Experimentally, La2O3 (Ia-3) has a volume of 18.62 Å³/atom (diffraction). According to PBEsol+D3, hexagonal La2O3 [P-3m1] has an average volume per atom of 15.8 Å^3/atom.